Calculated properties

DFT-r2SCAN run on FeNi3 [No. 139] finished: volumetric mass density = 8.882 g/cm³, mean distance to the closest neighbouring atom = 2.483 angstrom, a-axis lattice constant = 3.515 angstrom, lattice parameter c = 7.017 angstrom, mean distance between the nickel site and the 12 closest atoms = 2.484 angstrom
DFT (LDA) run on Ca2CuIn [No. 123] finished: average DOS within approximately ±0.2 eV of the Fermi level = 0.718 states/eV per atom
DFT-HSE06 run on MgGe2 [No. 166] finished: average DOS within approximately ±0.4 eV of the Fermi level = 0.222 states/eV per atom
mBJ run on H2AsPZrO6 [No. 156] (remark: doubtful) finished: electron effective mass m* = 1.65 m_e
DFT-PBEsol run on Mn2AlSi [No. 107] finished: atomic volume = 13 Å³ per atom
optB86b-vdW run on YRu2GeSi [No. 107], +2% biaxial strain in the (001) plane (remark: doubtful: the average over energy may be far from the value at the Fermi level itself, and can even change the other way) finished: average DOS within approximately ±0.2 eV of the Fermi level = 0.483 states/eV per atom
DFT-r2SCAN run on InAl2PAs2 [No. 119], at 1 GPa finished: atomic volume = 23 Å³ per atom
DFT-PBEsol run on InNiF6 [No. 148], +1.5% uniaxial strain along [0001] (remark: doubtful) finished: E(ε) − E(0) = 0.546 meV per atom, σ_uniaxial (tensile > 0) = 0.920 GPa
DFT-r2SCAN run on K2TiTaO6 [Fm-3m] finished: bulk resistivity at room temperature = 53 μΩ cm
Tersoff (force field) run on wurtzite gallium mononitride [No. 186], +3% biaxial strain in the (11-20) plane finished: atomic volume = 12 Å³ per atom [experiment: unstrained GaN (P63mc): volume = 11.52 Å³/atom (diffraction)]
DFT-HSE06 run on CrB-type yttrium monosilicide, -0.8% uniaxial strain along [100] finished: atomic volume = 21 Å³ per atom
DFT-PBEsol run on ordered Mg0.4Cd0.6Te [No. 166] finished: average DOS within approximately ±0.2 eV of the Fermi level = 0.323 states/eV per atom
r2SCAN+rVV10 run on InSbS3 [No. 31] finished: electron effective mass m* = 0.43 m_e
DFT-PBEsol run on β-strontium dibromide [No. 225] finished: atomic volume = 32 Å³ per atom [experiment: SrBr2 (P4/n): volume = 32.08 Å³/atom (diffraction)]
DFT-HSE06 run on cubic spinel trigermanium tetranitride, +1% uniaxial strain along [001] (remark: without LO-TO splitting) finished: highest Γ-point phonon frequency = 872 cm⁻¹ [experiment: unstrained Ge3N4 (Fd-3m): highest zone-centre phonon = 854 cm⁻¹ (polycrystal, Raman)]
DFT-HSE06 run on Zr3Zn2In [P4/mmm] finished: theoretical E_gap = 0.0 eV